First-principles data

Q: What does PET-MAD-S 1.6+D3(BJ) (machine-learned potential) give for Cs2Rb2AuIBr2 in Cmmm?
A: The transverse speed of sound in a polycrystal is 1.214 km/s and the elastic Debye temperature is 112.2 K.

In experiments on PtTe2 (P-3m1), the volume is 24.43 Å³/atom (diffraction).
Q: What does r2SCAN give for platinum ditelluride (PtTe2) in Fd-3m, no. 227?
A: The volume is 29.6 Å³ per atom.

Q: What does HSE06 give for MgZrRh in P4/nmm, no. 129?
A: The density of states within about 0.4 eV of the Fermi level is 0.439 states/eV per atom.

Task: estimate the optB88-vdW result for CsSrInBr6 in P312, no. 149 (remark: doubtful: it relaxed to a cell whose proportions differ from the given one's by over 8%).
Answer: calculated smallest direct gap 2.546 eV

Task: estimate the MACE-MPA-0 (machine-learned potential) result for Hf4CuZn in P4/mmm, no. 123.
Answer: shear modulus (Hill average) 55.23 GPa, Young's modulus (Hill average) 143.2 GPa, elastic constant C11 187.6 GPa, elastic constant C12 60.68 GPa, elastic constant C13 101.9 GPa and elastic constant C33 147.5 GPa

Task: estimate the GAM result for In6P3Sb2As in C2/m, no. 12.
Answer: formation energy 0.32 eV per atom

Q: What does HISS give for TiGeO4 in P-421m?
A: The calculated band gap is 4.17 eV.

Q: What does PET-MAD-S 1.6 (machine-learned potential) give for NaCdAs in P-6m2 (remark: without LO-TO splitting)?
A: The highest zone-center phonon is 212 cm⁻¹.

Task: estimate the PBEsol+DMFT result for HfTi2 in P-6m2.
Answer: largest lasting moment of a d shell in the paramagnet 0.185 μB, largest instantaneous moment of a d shell 1.677 μB and mass enhancement of the quasiparticles 1.167

Q: What does r2SCAN give for LaCo2B2 in I4/mmm, no. 139 (at 3 GPa)?
A: The change in volume is -2.039 %.

Q: What does r2SCAN give for Mo4CuGa in I422?
A: The density of states within about 0.2 eV of the Fermi level is 0.599 states/eV per atom, the Drude plasma energy (mean over directions) is 2.523 eV, the Drude plasma energy (in the basal plane) is 2.297 eV, the Drude plasma energy (along c) is 2.924 eV, the resistivity times mean free path, ρλ (mean over directions) is 26.63 10⁻¹⁶ Ω m² and the resistivity times mean free path, ρλ (in the basal plane) is 30.76 10⁻¹⁶ Ω m².

Task: estimate the PBEsol result for KMoCl6 in R-3, no. 148.
Answer: formation energy -1.17 eV per atom

Task: estimate the r2SCAN+SOC result for NbInSn in Cmcm, no. 63.
Answer: formation energy -0.02 eV per atom

Q: What does MACE-MPA-0 (machine-learned potential) give for CsRb2Ir3S6 in Cm?
A: The formation energy is -0.62 eV per atom.

Q: What does r2SCAN give for NaBaSF in P4/nmm, no. 129 (uniaxial [001] strain of +1.2%)?
A: The static dielectric constant is 10.9.

Task: estimate the PBEsol result for ordered In0.25Al0.75P0.5Sb0.5 in P3m1, no. 156.
Answer: calculated band gap 0.27 eV

Q: What does PBEsol give for AgGa3As2Se2 in P-4m2 (+1.2% biaxial strain in the (110) plane)?
A: The calculated band gap is 0.00 eV.

Task: estimate the PBEsol result for SrMgIn2 in Fm-3m.
Answer: bulk modulus 37 GPa

Task: estimate the r2SCAN result for RbMgTlF4 in I4mm, no. 107 (biaxially strained by +1.2% in the (001) plane).
Answer: strain normal to the (001) plane -0.960 %

Q: What does optPBE-vdW give for Al5P2AsBi2 in C2, no. 5?
A: The electron effective mass is 0.08 electron masses.

Task: estimate the PBEsol+DMFT result for NiCu2Zn in Fm-3m.
Answer: largest lasting moment of a d shell in the paramagnet 0.085 μB, largest instantaneous moment of a d shell 0.936 μB and mass enhancement of the quasiparticles 1.291

Q: What does r2SCAN give for Sc3As2S in P-3m1?
A: The phonon-limited resistivity at 300 K is 19.2 μΩ cm.

Task: estimate the PBEsol result for B3 calcium telluride.
Answer: highest zone-centre vibration of the computed cell 200.6 cm⁻¹

Task: estimate the LDA result for Nb3IrPt2 in P4/mmm, no. 123.
Answer: formation energy -0.66 eV per atom

Experimentally, Ti2GaN (hexagonal, P63/mmc) has a density of 5.75 g/cm³ (calculated from lattice parameters).
Q: What does r2SCAN give for Ti2GaN in R-3m, no. 166?
A: The lattice constant a is 2.992 Å, the lattice constant c is 20.01 Å, the density is 5.763 g/cm³ and the mean distance to the nearest neighbour is 2.254 Å.

Q: What does PET-OMat-S (machine-learned potential) give for Hf2CrIn in P4/mmm, no. 123 (uniaxial [100] strain of +1.6%)?
A: The volume is 19.3 Å³ per atom.

Task: estimate the HSE06 result for ordered Ba0.5Sr0.5O2 in Cmmm, no. 65 (biaxially strained by -0.5% in the (100) plane).
Answer: calculated band gap 4.21 eV

Task: estimate the HSEsol result for CsLiMnTe2 in I-4m2 (remark: not the ground state).
Answer: bulk modulus 21 GPa

Task: estimate the r2SCAN result for Cs2Rb2I3Br in Cm.
Answer: highest zone-centre vibration of the computed cell 82.53 cm⁻¹ and energy of mixing from CsRbBr2 and CsRbI2 in the P-6m2 structure 5.823 meV/atom

Q: What does r2SCAN give for bismuth monotelluride (BiTe) in Fm-3m, no. 225 (constrained to the InTe lattice)?
A: The density of states within about 0.2 eV of the Fermi level is 0.660 states/eV per atom and the mean Fermi velocity is 13.54 10⁵ m/s.

Task: estimate the HSE06 result for NiAg3In2 in P-3m1, no. 164.
Answer: density of states within about 0.2 eV of the Fermi level 0.266 states/eV per atom

In the lab, LiZnAs (F-43m) shows a band gap of 1.5 eV (direct).
Q: What does PBEsol give for half-Heusler LiZnAs in F-43m?
A: The calculated smallest direct gap is 0.680 eV.